Simulation summary

manganese(II) titanate-I by rigid-ion Morse (force field) => volume 11.2 Å^3/atom [observed: volume = 10.89 Å³/atom (diffraction)]